Within r²SCAN, Be3Pt4 [P4/mmm, no. 123] is found to have a net spin moment of 0.00 Bohr magnetons per atom.
insoluble anhydrite (CaSO4) was studied in r2SCAN, of the electrons alone, at long wavelengths, where its refractive index n equals 1.609 and its double refraction equals 0.057. Experiment gives it a refractive index of 1.59 (pigment) and a size of the birefringence of 0.044 (anhydrite, at 589 nm, gamma minus alpha).
Within PBEsol, with the gap widened to HSE06's, BeO [P42/mnm, no. 136] (carriers: holes) is found to have an optical dielectric constant ε∞ with the gap opened to match HSE06 of 2.8 and a static dielectric constant ε0 with a scissor correction to the HSE06 gap of 6.8.
Within optB86b-vdW, MoWTe4 [P-6m2, no. 187] is found to have a mass per unit volume of 8.54 g/cm^3 and a ΔE vs. competing phases of 18 meV/atom.
Within GGA-PBEsol, ScTlOF2 [P4/mmm, no. 123] is found to have an ion-clamped dielectric constant of 4.57, a minimum optical phonon frequency at q = 0 of -17 cm^-1, a wavenumber of the highest vibrational mode at the Brillouin zone center with TO–LO splitting of 667 cm^-1, a maximum principal value of the scandium Born effective charge tensor of 6.11 e and a maximum principal refractive index n_max of 2.23.
Within r²SCAN, Zn15Cu8Te6 [P-4m2, no. 115] is found to have a net spin moment of 0.00 Bohr magnetons per atom.
Within r²SCAN, BiTl [Pm-3m, no. 221] is found to have a net spin moment of 0.00 Bohr magnetons per atom.
Be3CuMo2 [R-3m, no. 166] was studied in PBEsol with the coupling to phonons, where its linear specific heat coefficient equals 8.87 mJ/(mol K²).
Within r2SCAN+D4, 1T-HfSe2 [P-3m1] is found to have a calculated band gap of the free-standing monolayer of 0.99 eV.
rock-salt DySb was studied in PBEsol, at 300 K with vibrations, where its finite-temperature volume V at 300 K (DFT-PBEsol, vibrations included) equals 28.65 Å³/atom. Measurements on it find a volume of 29.12 Å³/atom (diffraction).
TaCsTe3 [P63/mmc, no. 194] was studied in r2SCAN+rVV10, from the Fermi surface, where its mean plasma frequency equals 1.06 eV.
ZnGeP2S6 [R3, no. 146] was studied in r²SCAN, where its ion-clamped dielectric constant equals 6.66.